formula & space group & case & theory & remark & result & observed \\
\hline
chalcopyrite AgAlTe2 & - & Cd(Al), 1 out of 8 & r2SCAN & - & computed widest gap near the Fermi level 1.615 eV; computed gap between filled and empty levels 0.000 eV & undoped AgAlTe2 (chalcopyrite, I-42d): band gap 2.27 eV (300 K) \\
rhombohedral BaBiO3 & - & Ag(Bi) (site 1 of 2), 25% Ag-doped & HSE06 & - & computed widest gap near the Fermi level 0.731 eV; computed gap between filled and empty levels 0.000 eV & - \\
cobaltite (AsCoS) & - & Si(As), 1 out of 8 & HSE06 & - & computed widest gap near the Fermi level 1.508 eV; computed gap between filled and empty levels 0.000 eV & undoped AsCoS (cobaltite, Pca21): band gap 0.6 eV (298 K) \\
Rb2PdN2O4Cl2 & Cmce & - & HSE06 & - & computed widest gap near the Fermi level 3.605 eV; computed gap between filled and empty levels 3.605 eV & - \\
wolframite NiO4W & - & Ru(Ni), 1 out of 4 & HSE06 & not the ground state & computed widest gap near the Fermi level 1.893 eV; computed gap between filled and empty levels 1.417 eV; net spin moment of the cell 6 μB; largest spin moment on one atom 1.757 μB & NiO4W (P2/c): optical gap 3.0 eV (from a Tauc plot that assumes an indirect gap, at room temperature, by optical absorption, on a platelet of compacted powder) \\
Ge7Si5 & Pm & - & HSE06 & - & computed widest gap near the Fermi level 1.039 eV; computed gap between filled and empty levels 1.039 eV & - \\
anti-B-sesquioxide-type Mg3N2 & - & - & RS-DDH & - & computed widest gap near the Fermi level 2.947 eV; computed gap between filled and empty levels 2.947 eV & Mg3N2 (anti-bixbyite, Ia-3): band gap 2.8 eV \\
ZrTiS4 (zirconium titanium sulfide) & - & Hf(Zr) in a sheet, 1 out of 6 & HSE06 & - & computed widest gap near the Fermi level 1.308 eV; computed gap between filled and empty levels 1.308 eV & - \\
InGaZnO4 (indium gallium zinc oxide) & R3m & Au(In), 1 out of 4 & HSE06 & - & computed widest gap near the Fermi level 1.827 eV; computed gap between filled and empty levels 1.827 eV; net spin moment of the cell 2 μB; largest spin moment on one atom 0.951 μB & undoped InGaZnO4 (R-3m): band gap 3.27 eV (powder, optical gap) \\
Cu2ZnI4 (copper zinc iodide) & I-42m & - & HSE06 & - & computed widest gap near the Fermi level 3.098 eV; computed gap between filled and empty levels 3.098 eV & Cu2ZnI4 (I-42m): band gap 3.1 eV (film, optical absorption) \\
MgSc2MoO6 (magnesium scandium molybdenum oxide) & R3 & neutral Sc(Mo), 40-atom simulation cell & PBEsol & - & computed widest gap near the Fermi level 2.456 eV; computed gap between filled and empty levels 0.000 eV & - \\
CaSeO4 & Cmce & N substituting for O (site 1 of 3), 1 in 16 & revPBE0 & - & computed widest gap near the Fermi level 3.713 eV; computed gap between filled and empty levels 3.713 eV; net spin moment of the cell 1 μB; largest spin moment on one atom 0.590 μB & - \\
K2O6Si2Zn & C222_1 & S(O) (site 4 of 4), 1 out of 24 & RS-DDH & - & computed widest gap near the Fermi level 7.057 eV; computed gap between filled and empty levels 7.057 eV & - \\
SrPbHf2O6 (strontium lead hafnium oxide) & Amm2 & Sn(Pb), 1 out of 4 & HLE16 & - & computed widest gap near the Fermi level 3.451 eV; computed gap between filled and empty levels 3.451 eV & - \\
Sn2GeSeTe2 & P3m1 & neutral Se vacancy (next to 3 Ge and 3 Sn), 48-atom cell & N12 & - & computed widest gap near the Fermi level 0.272 eV; computed gap between filled and empty levels 0.000 eV & - \\
GeS2 & I-42d & - & HLE17 & - & computed widest gap near the Fermi level 3.056 eV; computed gap between filled and empty levels 3.056 eV & GeS2 (phase not stated): band gap 3.4 eV \\
BaGa2Se6Si & P1 & neutral Si(Se) (site 4 of 6), 30-atom simulation cell & TPSS & - & computed widest gap near the Fermi level 0.923 eV; computed gap between filled and empty levels 0.923 eV & undoped BaGa2Se6Si (alloy, R3): band gap 2.88 eV \\
BeP2 (beryllium phosphide) & C2/c & Mg(Be) (site 2 of 2), 1 out of 8 & HSE06 & - & computed widest gap near the Fermi level 1.428 eV; computed gap between filled and empty levels 1.428 eV & - \\
BiSbSe3 & Pmn2_1 & neutral V(Se) (site 3 of 6), 40-atom simulation cell & rVV10 & - & computed widest gap near the Fermi level 0.685 eV; computed gap between filled and empty levels 0.685 eV & - \\
HfP2S6 & Fdd2 & Te(P), 1 out of 8 & LDA & - & computed widest gap near the Fermi level 1.154 eV; computed gap between filled and empty levels 0.193 eV & - \\
Al6BGaN8 & P-4m2 & - & HSE06 & - & computed widest gap near the Fermi level 4.467 eV; computed gap between filled and empty levels 4.467 eV & - \\
trigonal LiNbO3 & - & Lu(Nb), 1 out of 8 & r²SCAN+rVV10 & - & computed widest gap near the Fermi level 2.599 eV; computed gap between filled and empty levels 0.635 eV & undoped LiNbO3 (R3c): band gap 4.0 eV (approximate value) \\
Ge3O8Sn5 & Pmm2 & - & RS-DDH & - & computed widest gap near the Fermi level 0.731 eV; computed gap between filled and empty levels 0.731 eV & - \\
enargite-type Cu3PS4 & - & - & HSEsol & - & computed widest gap near the Fermi level 2.216 eV; computed gap between filled and empty levels 2.216 eV & - \\